DFT results

RhSnTe (P21/c) (-1.5% biaxial strain in the (010) plane) was studied in DFT-HSE06, where its calculated bandgap equals 0.50 eV.
Within r²SCAN+rVV10, TaSi2C3 (P3m1) (on the lattice of GeSi2C3) is found to have a N(E) within ~0.2 eV of EF of 0.386 states/eV per atom.
Within DFT (LDA), PAt3 (R-3) is found to have an electron effective mass m* of 0.24 m_e.
When C13H10N4O5 (C2) at ambient pressure is measured, the volume is 9.89 Å³/atom (120 K, diffraction). C13H10N4O5 (C2) (at 1.5 GPa) was studied in rVV10, where its volume equals 9.0 A^3/atom.
TaIrCo4 (F-43m) (-0.75% biaxial strain in the (001) plane) was studied in DFT (LDA), where its net spin moment equals 0.54 μB per atom.
Within DFT-r2SCAN, SrMnGa (P4/nmm) (remark: doubtful: it includes the strain energy of another functional's geometry) is found to have a formation energy of -0.26 eV/atom.
Within PET-OMat-S (machine-learned potential), ZrTiSi (I4/mmm) (remark: without LO-TO splitting) is found to have a highest phonon wavenumber at q = 0 (without LO–TO splitting) of 331 cm⁻¹.
Within rVV10, C18H16N2O4 (P-1) (at 4.5 GPa) (remark: without LO-TO splitting) is found to have a highest phonon wavenumber at q = 0 (without LO–TO splitting) of 3185 cm⁻¹.